PtCo2Ni9 (space group P4/mmm), at 4 GPa / DFT (r2SCAN) / net magnetic moment μ: 0.92 μB/atom
tetragonal Ag3CrTe4 (space group P-42m) / DFT (PBEsol) / net magnetic moment μ: 0.17 μB/atom
tetragonal CoLiSiZr (space group P42/mmc) / DFT (r2SCAN) / net magnetic moment μ: 0.15 μB/atom
tetragonal CaFeGe2Ir (space group I-4m2) / LAK / net magnetic moment μ: 0.61 μB/atom
CuFe2Si (space group Fm-3m) / DFT-LDA / net magnetic moment μ: 0.54 μB/atom
Co4Ni (space group Immm), -0.8% biaxial strain in the (100) plane / DFT (PBEsol) / net magnetic moment μ: 1.40 μB/atom
MnF3 (space group Pm-3m), spins ferromagnetic / DFT-LDA / net magnetic moment μ: 1.00 μB/atom
orthorhombic CoO8Sr4Ti (space group Cmmm), at a pressure of 4 GPa / DFT (PBEsol) / net magnetic moment μ: 0.07 μB/atom
triclinic CdMnNbO6Zn (space group P1), ferromagnetically ordered / r2SCAN+rVV10 / net magnetic moment μ: 0.40 μB/atom
orthorhombic Co7Ni5 (space group Pmm2), uniaxial [001] strain of +1% / DFT (PBEsol) / net magnetic moment μ: 1.22 μB/atom
monoclinic MoSSe3Ti (space group Pm), same cell size and shape as HfTiSSe3 / r2SCAN+rVV10 / net magnetic moment μ: 0.33 μB/atom
VAu4 (space group C2/m), +1.2% shear strain between [010] and [100] / DFT (PBEsol) / net magnetic moment μ: 0.00 μB/atom [experiment: unstrained VAu4 (I4/m): saturation moment per atom = 0.2013 μB (pulsed-field magnetization)]
monoclinic Co2Ni2PdPt5 (space group P2/m), uniaxial [100] strain of +2%, laterally clamped / DFT (r2SCAN) / net magnetic moment μ: 0.81 μB/atom
monoclinic CrRh2Te4 (space group C2/m), (100) plane strained biaxially by -3% / DFT (PBEsol) / net magnetic moment μ: 0.36 μB/atom
CoNi5 (space group Cmmm) / TM / net magnetic moment μ: 0.84 μB/atom
rhombohedral CoFe3Si4 (space group R3) / WC / net magnetic moment μ: 0.19 μB/atom
FeCoSn (space group P63/mmc) / EV93 / net magnetic moment μ: 1.10 μB/atom [experiment: saturation moment per atom = 0.98 μB (polycrystal, 5 K, SQUID magnetometry)]
monoclinic Co2FeNi6 (space group C2/m) / MS-B86bl / net magnetic moment μ: 1.16 μB/atom
CrAl3 (space group I4/mmm), +2% uniaxial strain along [001] / hybrid DFT (HSE06) (remark: not the ground state) / net magnetic moment μ: 0.68 μB/atom
orthorhombic Br2F2Ru (space group Cmmm) / rVV10+SOC (remark: not the ground state) / net magnetic moment μ: 0.40 μB/atom
monoclinic MnO4Pd (space group C2/m) / mBJ / net magnetic moment μ: 0.50 μB/atom
Fe6PtPd (space group Fm-3m), +1.5% uniaxial strain along [001] / DFT (PBEsol) / net magnetic moment μ: 2.06 μB/atom
rhombohedral CaFeSc2Se6 (space group R-3) / DFT (r2SCAN) (remark: doubtful) / net magnetic moment μ: 0.45 μB/atom
trigonal As6C6Mn2Ru (space group P-31m) / DFT (PBEsol) (remark: not the ground state) / net magnetic moment μ: 0.00 μB/atom